DFT results

Q: What does PBE give for double perovskite La2CrFeO6 [R-3] (-3% uniaxial strain along [0001], other dimensions held) (remark: not the ground state; doubtful)?
A: The electronic density of states near the Fermi level (within about 0.2 eV) is 0.783 states/eV per atom, the spin polarisation of the electronic states near the Fermi level is -18.00 %, the maximum local spin moment is 2.639 μB and the energy relative to the unstrained structure is 43.43 meV atom⁻¹.

Q: What does EAM (force field) give for FePdPt2 [P4/mmm, tetragonal] (remark: not the ground state)?
A: The B_0 is 260 GPa.

Task: estimate the GFN1-xTB (tight binding) result for 6H-SiC [P63mc] (+2.4% biaxial strain in the (11-20) plane).
Answer: volume 11.7 Å3/atom
Experiment gives unstrained SiC (6-layer polytype, P63mc) a volume of 10.36 Å³/atom (diffraction).

Q: What does PBEsol give for KBiTi2Se6 [P4/mmm, tetragonal] (remark: doubtful: it includes the strain energy of another functional's geometry)?
A: The ΔH_f is -0.78 eV atom⁻¹.

Task: estimate the PBE result for Ca2PbSnO6 [I4/m, tetragonal].
Answer: volume 14.1 Å3/atom

Q: What does PET-OMat-S+D3(BJ) (machine-learned potential) give for WMoS3Se [P3m1, trigonal] (under uniaxial strain of -4.5% in the [0001] direction, other dimensions fixed)?
A: The energy relative to the unstrained structure is 8.511 meV atom⁻¹ and the uniaxial stress (+ tensile, − compressive) is -3.772 GPa.

Task: estimate the PBEsol result for ScYAl2N4 [Pm, monoclinic].
Answer: calculated minimum direct band gap 2.661 eV

Q: What does PBE give for MnNi2Ge2 [Cmcm, orthorhombic] (-2% isotropic strain within the (100) plane) (remark: doubtful)?
A: The volume is 13.5 Å3/atom.

Task: estimate the r2SCAN result for L12 TaCo3 [Pm-3m] (at 5 GPa).
Answer: calculated band-gap energy 0.00 eV

Q: What does PBEsol give for V2SeS [Pmmn, orthorhombic] (+1.6% isotropic strain within the (010) plane)?
A: The volume is 14.4 Å3/atom.

Task: estimate the r2SCAN result for CsLuS2O8 [C2/m].
Answer: effective mass of electrons 0.56 m_e

Task: estimate the PBE+U result for La3Al5CrO14 [C2, monoclinic].
Answer: volume 12.6 Å3/atom

Task: estimate the PBEsol result for Co2ZrSi2 [I4/mmm] (+3% uniaxial strain along [001]).
Answer: average transverse strain -0.770 %

Task: estimate the r2SCAN+rVV10 result for Sn4SSe2Te [Pm, monoclinic] (remark: doubtful: it includes the strain energy of another functional's geometry).
Answer: ΔH_f -0.43 eV atom⁻¹

Task: estimate the HSE06@PBE result for Y2Ge2O7 [C2/m] (on the lattice of Y2Si2O7).
Answer: calculated band-gap energy 6.16 eV

Q: What does PBE give for BaHg [Pm-3m] (+1% biaxial strain in the (001) plane)?
A: The ρ is 7.413 g cm⁻³, the mean nearest-neighbour (NN) spacing is 3.664 Å, the d_min(Hg–first shell) is 3.664 Å, the longest center-to-vertex distance in the Hg coordination polyhedron is 3.664 Å and the out-of-plane strain ε_⊥ for the (001) orientation is -0.641 %.

Q: What does PBE give for Zr5HfN6 [Pmmm, orthorhombic]?
A: The calculated band-gap energy is 0.00 eV.

Q: What does PBE give for CoPt3Ge2Si2 [Pm, monoclinic]?
A: The mean distance between the cobalt site and the 10 closest atoms is 2.618 Å.

Task: estimate the LDA result for Mg2CdZn2O5 [R3m, rhombohedral].
Answer: m_h* (harmonic average over directions) 0.921 m_e

Q: What does PBE0@PBE give for GeSiC2 [P-6m2, hexagonal] (P-6m2 configuration, 50% heteroatomic pairs)?
A: The calculated band-gap energy is 2.86 eV.

Q: What does PBEsol give for Si3N2P2 [P21/m, monoclinic]?
A: The length of lattice vector a is 7.471 Å, the lattice parameter b is 3.471 Å, the lattice parameter c is 8.328 Å, the ρ is 2.896 g cm⁻³, the mean nearest-neighbour (NN) spacing is 1.888 Å and the conventional unit-cell parameter β is 112.3 degrees.

Task: estimate the PBE result for PbSiGe2 [R3m, rhombohedral] (remark: doubtful: the k-mesh, or the interpolation on it, may be too coarse).
Answer: electronic density of states near the Fermi level (within about 0.2 eV) 0.151 states/eV per atom and Fermi-surface average of v_F 6.043 10⁵ m/s

Q: What does PBEsol give for SnSi7 [R3m, rhombohedral] (cell parameters taken from GeSi7)?
A: The electronic density of states near the Fermi level (within about 0.2 eV) is 0.105 states/eV per atom.

Q: What does PBEsol give for Ta3Nb3Ge2 [R32] (-0.75% uniaxial strain along [0001])?
A: The volume is 16.6 Å3/atom.

Q: What does PBE give for WCoB [Pnma, orthorhombic]?
A: The volume is 10.3 Å3/atom.
In experiments on it, the volume is 10.20 Å³/atom (diffraction).

Q: What does optB88-vdW give for Pb4Sn2Ta2O13 [Imm2, orthorhombic]?
A: The m_h* (harmonic average over directions) is 1.355 m_e.

Q: What does PBEsol give for MgCa2TeO6 [Fm-3m, cubic]?
A: The ΔH_f is -2.30 eV atom⁻¹.

Task: estimate the PBEsol result for Mo3Re7 [P3m1] (at 5 GPa).
Answer: volume 14.7 Å3/atom

Q: What does PBEsol give for GeSi3O8 [P3, trigonal]?
A: The volume is 16.3 Å3/atom.

Task: estimate the SevenNet-0 (machine-learned potential) result for Mn2PAs [Pmc21, orthorhombic] (+1.5% isotropic strain within the (001) plane).
Answer: volume 13.2 Å3/atom

Q: What does PBEsol give for Ge3Si [P-4m2, tetragonal]?
A: The ΔH_f is 0.01 eV atom⁻¹.

Q: What does GFN1-xTB (tight binding) give for wurtzite SiGe?
A: The wavenumber of the lowest-lying optical phonon at the Brillouin zone centre (negative if imaginary) is 62.44 cm-1.